IrPt3Ge2Si2 in Pm by rev-vdW-DF2 -> mean atomic volume 15.9 Å³/atom
Rb3Cl2Br in P-6m2 by MACE-MPA-0 (machine-learned potential) -> mean atomic volume 38.7 Å³/atom
lithium bismuthate in R-3 by DFT-PBEsol -> theoretical density 7.043 g/cm³, ⟨d_NN⟩ 2.098 Å, cell parameter a 5.467 Å, lattice parameter c 14.43 Å, average Bi-site bond length (6 nearest neighbors) 2.130 Å
MgCdZn2O4 in P3m1, 10% unlike-species pairs, P3m1 ordering by RPBE (remark: doubtful: it includes the strain energy of another functional's geometry) -> configurational energy relative to the ordered P3m1 structure containing 20% unlike pairs -0.079 meV/atom
Sn4SSeTe2 in Pm, ε_biax = +0.8% in the (001) plane by GW (G0W0@PBE) -> computed E_g (direct) 1.187 eV
HfPdGe in P4/nmm by PET-MAD-S 1.6 (machine-learned potential) -> minimum optical phonon frequency ω_min at the Γ point (imaginary modes negative) 57.19 1/cm
B3SbP4 in P-4m2 by MACE-MPA-0 (machine-learned potential) -> formation enthalpy -0.10 eV atom⁻¹
NbTi3O8 in C2/m by DFT-PBEsol -> mean atomic volume 10.7 Å³/atom
HfVSe4 in P4/mmm by DFT-PBE -> largest local magnetic moment (spin contribution) 1.946 Bohr magnetons
MnPd2Li in Fm-3m by DFT-PBEsol -> formation enthalpy -0.28 eV atom⁻¹
KLaHf2O6 in Fm-3m, P = 8 GPa by DFT-PBEsol -> theoretical density 8.001 g/cm³, ⟨d_NN⟩ 2.182 Å, shortest Hf nearest-neighbor distance 2.015 Å
orthorhombic perovskite sodium magnesium fluoride, ε_biax = +0.75% in the (001) plane by DFT-r2SCAN -> longest Mg–X distance (X = first-shell neighbor) 1.990 Å
ZrNF in F-43m, +0.5% uniaxial strain along [001] by PET-OMat-S (machine-learned potential) -> strain energy 0.355 meV/atom, uniaxial stress σ (positive in tension) 1.882 GPa
InAlO3 in R32 by SevenNet-l3i5+D3(BJ) (machine-learned potential) -> bulk elastic modulus 197 GPa
In4TeSeS2 in Pm by PBEsol+SOC -> computed E_g (direct) 1.038 eV
Th2AsPTe2 in P-4m2 by DFT-r2SCAN -> cell parameter a 4.314 Å, lattice parameter c 8.771 Å, theoretical density 8.394 g/cm³, ⟨d_NN⟩ 3.080 Å
MoAg in Cmmm by MACE-MPA-0 (machine-learned potential) -> bulk elastic modulus 183 GPa
CdSiN2 in R3m, +1% biaxial strain in the (0001) plane by DFT-r2SCAN -> mean atomic volume 12.4 Å³/atom
Ag3CuPd2Sn2 in Amm2 by DFT-r2SCAN (remark: doubtful) -> mean density of states in a window of roughly ±0.2 eV centred on E_F 0.324 states/eV per atom
WAl3 in I4/mmm by MS2 -> mean density of states in a window of roughly ±0.2 eV centred on E_F 0.659 states/eV per atom
indium monosulfide in R3m, constrained to the InSe lattice by PBE+D4 -> minimum optical phonon frequency ω_min at the Γ point (imaginary modes negative) 41.66 1/cm
ZnHgS2 in P-4m2, under uniaxial strain of -0.75% in the [100] direction by DFT-PBE (remark: without LO-TO splitting) -> highest phonon wavenumber at q = 0 (without LO–TO splitting) 294 1/cm
Bi2RuFeO6 in Pmm2 by DFT-PBE (remark: doubtful) -> mean atomic volume 14.0 Å³/atom
ZrSi2O6 in C222 by RPBE -> mean atomic volume 17.7 Å³/atom
low-cristobalite aluminum phosphate by DFT-PBEsol -> theoretical density 2.203 g/cm³, ⟨d_NN⟩ 1.568 Å, cell parameter a 7.188 Å, lattice parameter b 7.199 Å, lattice parameter c 7.106 Å, shortest Al nearest-neighbor distance 1.742 Å; vs experiment: density 2.28 g/cm³ (orthorhombic (pseudotetragonal), calculated from X-ray cell), a = 7.084, b = 7.082, c = 6.999 Å (powder, on the paper's own axes)
Pb3Zn2S3Se2 in Cm by PET-OMat-S (machine-learned potential) -> bulk elastic modulus 31 GPa
ScVBr6 in P-31m, -2% uniaxial strain along [1-100] by optB88-vdW -> net magnetization 0.25 μB/atom
Al4AsSb3 in P-43m by DFT-PBEsol -> formation enthalpy -0.18 eV atom⁻¹
SnC7 in P-43m, constrained to the GeC7 lattice by DFT-PBE -> harmonic average of the effective mass of holes over crystal directions 0.380 m_0
lutetium niobate in Cmmm by RPBE -> computed E_g (direct) 2.457 eV
Bi4NO4Br in C2/m, under uniaxial strain of -4.5% in the [010] direction by DFT-PBEsol -> strain energy 15.08 meV/atom, uniaxial stress σ (positive in tension) -5.957 GPa
LuFe6Ge6 in P6/mmm by DFT-PBE -> formation enthalpy -0.28 eV atom⁻¹